First-principles data

PET-OMAD-S+D3(BJ) (machine-learned potential) predicts that CsPbBr₂I (Amm2, No. 38) (remark: without LO-TO splitting) has a highest zone-center phonon frequency of 166 cm⁻¹. GGA-PBEsol gives AuReO₄ (I4₁/a, No. 88) (at the lattice parameters of AgReO₄) a mean distance to the nearest neighbour of 1.877 Å and a mean distance from the Au site to its 8 nearest neighbours of 2.512 Å. r²SCAN gives a sheet of Sn2NBr an electron affinity of 4.76 eV. GGA-PBEsol predicts that PtGe2Se3 (Immm) has a volume of 19.7 Å³ per atom. LDA gives tantalum diselenide (P6₃/mmc, No. 194) a volume of 20.8 Å³ per atom. Experiment gives it a volume of 21.58 Å³/atom (diffraction). HSE06@PBE predicts that Y2TaNbO8 (C2) has a calculated band gap of 5.69 eV. r²SCAN gives Ti₃TaCo₁₂ (R3̄m, No. 166) a density of states within about 0.4 eV of the Fermi level of 0.966 states/eV per atom. MS2 gives lead hafnate (I4/m, No. 87) a hole mass (harmonic mean over directions) of 1.190 m_e.